Computed values

BeCdHgSe3 in P3m1 / PET-MAD-S 1.6 (machine-learned potential) / volume 25.0 A^3/atom
Br2 Cs2 I4 Sn1 in #44 / DFT-PBE / volume 46.0 A^3/atom
Ge1 N8 Si2 Sn1 Zn4 in #1 / MACE-MPA-0 (machine-learned potential) / volume 11.7 A^3/atom
Cd1 Cs1 N2 Y1 in #115 / PW91 / volume 25.0 A^3/atom
In3AlN4 in Pm / GFN1-xTB (tight binding) / volume 16.0 A^3/atom
PZT 50/50 in #99 / MACE-MPA-0 (machine-learned potential) / volume 14.7 A^3/atom
Ag1 Cu1 Ni1 Sn1 in #31 / DFT-PBEsol / volume 14.8 A^3/atom
Al in Fm-3m / DFT (r2SCAN) / volume 15.9 A^3/atom; vs measured: volume 16.41 Å³/atom (diffraction)
Ga1 In1 S1 Se1 in #160 / PBE+D3(BJ) / volume 25.2 A^3/atom
Ag in Fm-3m / PET-OMat-S (machine-learned potential) / volume 17.9 A^3/atom; vs measured: volume 16.87 Å³/atom (diffraction)
Ga1 N2 Sc1 in #123 / DFT-PBEsol / volume 10.4 A^3/atom
Al1 N3 Sc1 Y1 in #47 / DFT-PBE / volume 11.8 A^3/atom
Al1 In1 N2 in #33 / DFT-PBEsol / volume 12.7 A^3/atom
O4 Si1 Sn1 in #65 / rigid-ion Morse (force field) / volume 10.1 A^3/atom
C1 Zr3 in #182 / DFT (r2SCAN) / volume 19.1 A^3/atom
Al1 Ga5 P6 in #8 / DFT-PBEsol / volume 20.1 A^3/atom
Al6 Ni3 Pt1 Ru2 in #8 / DFT-PBEsol / volume 12.7 A^3/atom
Ag7 Cd4 Cu1 in #164 / PBE+D4 / volume 18.7 A^3/atom
lithium bismuthate in #167 / DFT-PBEsol / volume 12.0 A^3/atom
Se3 Te1 Zn4 in #215 / DFT-PBEsol / volume 23.8 A^3/atom
Ge3 Pd1 Pt5 in #38 / DFT (LDA) / volume 14.9 A^3/atom
O6 Sn1 Sr2 Ti1 in #123 / MACE-MPA-0 (machine-learned potential) / volume 13.0 A^3/atom
Pb2 Se1 Sn1 Te2 in #164 / r2SCAN+rVV10 / volume 31.6 A^3/atom
ZrTe2O8 in P-3m1 / PET-OMAD-S+D3(BJ) (machine-learned potential) / volume 17.4 A^3/atom
double perovskite K2AgSbCl6 / PBEsol+D3 / volume 27.7 A^3/atom
Ge2 Si2 Ti1 V1 in #5 / SevenNet-0 (machine-learned potential) / volume 14.4 A^3/atom
Cd1 Se2 Zn1 in #156 / PET-OMAD-S (machine-learned potential) / volume 25.2 A^3/atom
Bi1 Gd1 Pt1 in #216 / DFT (r2SCAN) / volume 25.6 A^3/atom
Ag4 Au1 Cu1 Sn6 in #148 / DFT (r2SCAN) / volume 22.3 A^3/atom
vacancy-ordered double perovskite cesium hexachloroplumbate(IV) / MACE-MPA-0 (machine-learned potential) / volume 36.4 A^3/atom; vs measured: volume 31.38 Å³/atom (diffraction)
Ag1 Au2 Li1 in #22 / DFT-PBE / volume 17.1 A^3/atom
Hg2SeS in P-4m2 / AM05 / volume 27.5 A^3/atom